| formula | space group | case | method | remark | result | experimental value |
|---|---|---|---|---|---|---|
| SiS2 | P6_322, No. 182 | - | rVV10 | - | volume 28.5 Å³ per atom | SiS2 (I-42d): volume 21.34 Å³/atom (diffraction) |
| PbIn2Cl2Br2 | C2/m, No. 12 | (001) in-plane biaxial strain of +2.4% | r2SCAN+rVV10 | - | hole mass (harmonic mean over directions) 0.732 m_e; energy relative to the unstrained cell 1.686 meV/atom; mean in-plane stress, positive in tension 0.336 GPa | - |
| double perovskite NbAlSr2O6 | - | (111) in-plane biaxial strain of +0.75% | DFT-PBEsol | doubtful | hole mass (harmonic mean over directions) 1.143 m_e | - |
| HfCaO3 | R-3, No. 148 | - | DFT-r2SCAN | - | elastic constant C33 188.2 GPa; elastic constant C44 61.87 GPa; Poisson's ratio (Hill average) 0.301; longitudinal speed of sound in a polycrystal 5.956 km/s; transverse speed of sound in a polycrystal 3.179 km/s; elastic Debye temperature 444.5 K | - |
| PtNiAl2 | I-4m2 | - | DFT-PBEsol | without LO-TO splitting | top optical phonon 375 cm⁻¹ | - |
| calcite-type InBO3 | - | - | DFT-r2SCAN | - | mean electron mass 0.44 electron masses | - |
| Cd2STe | Pmc2_1, No. 26 | - | vdW-DF3-opt2 | - | theoretical smallest direct gap 0.435 eV | - |
| ZrP2O6H2 | P-3m1 | -0.8% biaxial strain in the (0001) plane | HSE06+D3 | doubtful | mean electron mass 1.09 electron masses | - |
| NaCl3 | R-3m | +1% uniaxial strain along [1-100] | PET-OMat-S (machine-learned potential) | - | energy relative to the unstrained cell 0.039 meV/atom; uniaxial stress, positive in tension 0.048 GPa | - |
| BiYbO2 | R-3m, No. 166 | - | DFT-r2SCAN | - | density of states within about 0.2 eV of the Fermi level 0.258 states/eV per atom; mean Fermi velocity 5.742 10⁵ m/s | - |
| Pb4MnNi3La2 | P-4m2, No. 115 | - | DFT-HSE06 | not the ground state | theoretical band gap 0.00 eV | - |
| Ir4Fe3Si | I4/mmm, No. 139 | - | DFT-r2SCAN | - | density of states within about 0.4 eV of the Fermi level 0.403 states/eV per atom; largest spin moment on one atom 3.363 μB | - |